Simulation summary

At the PBEsol level, cubic elpasolite Rb$_2$KVF$_6$ shows a V/N of 17.3 Å³/atom. In experiments on it, the volume is 17.36 Å³/atom (diffraction).
At the PBE level, trigonal CdZn$_2$S$_3$ (space group P3m1, #156) (-1.2% [1$\bar{1}$00] uniaxial strain) shows a V/N of 21.9 Å³/atom.
According to PET-OMat-S (machine-learned potential), Ti3Hf2C2N3 (space group I4/mmm) (+0.8% biaxial strain in the (001) plane) has a V/N of 11.0 Å³/atom.
According to GFN1-xTB (tight binding), Ga2AlPAs2 (space group Imm2) (-1% biaxial strain in the (001) plane) has a V/N of 22.5 Å³/atom.
According to PBE, orthorhombic WRuCuAl (space group Pmmm, #47) (at 7.5 GPa) has a V/N of 13.8 Å³/atom.
According to SevenNet-0 (machine-learned potential), InGaAlP3 (space group Cm) has a V/N of 22.5 Å³/atom.
At the PBEsol level, B2 MgLu shows a V/N of 24.9 Å³/atom. Measurements on it find a volume of 25.33 Å³/atom (diffraction).
At the PBE level, monoclinic Rb$_2$GeS$_3$ (space group C2/m, #12) (ε$_{biax}$ = -1% in the (100) plane) shows a V/N of 31.8 Å³/atom. In the lab, unstrained Rb2GeS3 (C2/m) shows a volume of 30.40 Å³/atom (296 K, diffraction).
At the PBEsol level, orthorhombic FePdNi (space group Imm2, #44) (-3% [010] uniaxial strain) shows a V/N of 12.2 Å³/atom.
According to LDA, monoclinic CuSb$_4$AlTe$_8$ (space group C2/m, #12) (+2% [010] uniaxial strain) has a V/N of 28.1 Å³/atom.
According to GFN1-xTB (tight binding), trigonal Ru$_6$Ir (space group P$\bar{3}$m1, #164) (at 3 GPa) has a V/N of 14.0 Å³/atom.
At the PBEsol level, trigonal MgZnSSe (space group P3m1, #156) (at 6 GPa) shows a V/N of 20.7 Å³/atom.
At the PET-OMAD-S (machine-learned potential) level, PbZnSeTe (space group R3m) (at 2 GPa) shows a V/N of 24.4 Å³/atom.
At the LDA level, tetragonal ordered Hf$_{0.75}$Ti$_{0.25}$O$_2$ (space group I$\bar{4}$2m, #121) shows a V/N of 10.4 Å³/atom.
At the bond-order (force field) level, zinc-blende cadmium(II) telluride (space group F$\bar{4}$3m, #216) shows a V/N of 34.1 Å³/atom. Experiment gives it a volume of 34.01 Å³/atom (diffraction).
According to PBEsol, CoNiGeSi (space group Pmm2) has a V/N of 11.8 Å³/atom.
At the r2SCAN level, trigonal GeSi$_{11}$ (space group P3m1, #156) shows a V/N of 20.3 Å³/atom.
At the PET-OMAD-S (machine-learned potential) level, monoclinic Sc$_4$Ga$_3$AlN$_8$ (space group Pm, #6) shows a V/N of 12.4 Å³/atom.
According to r2SCAN, tetragonal K$_3$TaO$_8$ (space group I$\bar{4}$2m, #121) (ε$_{biax}$ = -0.8% in the (001) plane) has a V/N of 14.8 Å³/atom.
According to PBEsol, ZnSnO3 (space group R32) (-2% biaxial strain in the (0001) plane) has a V/N of 11.2 Å³/atom.
According to revPBE, NiAs-type IrSn (space group P6$_3$/mmc, #194) has a V/N of 20.1 Å³/atom. In the lab, it shows a volume of 19.05 Å³/atom (diffraction).
At the PET-MAD-S 1.6 (machine-learned potential) level, hexagonal Cs$_2$TiGe$_3$O$_9$ (space group P6$_3$/m, #176) (ε$_{biax}$ = -0.75% in the (0001) plane) shows a V/N of 15.5 Å³/atom. Experiment gives unstrained Cs2TiGe3O9 (P63/m) a volume of 15.46 Å³/atom (diffraction).
According to PBEsol, monoclinic Al$_6$PAs$_5$ (space group Cm, #8) has a V/N of 22.4 Å³/atom.
According to PBEsol, orthorhombic RuWO$_5$ (space group Amm2, #38) has a V/N of 12.8 Å³/atom.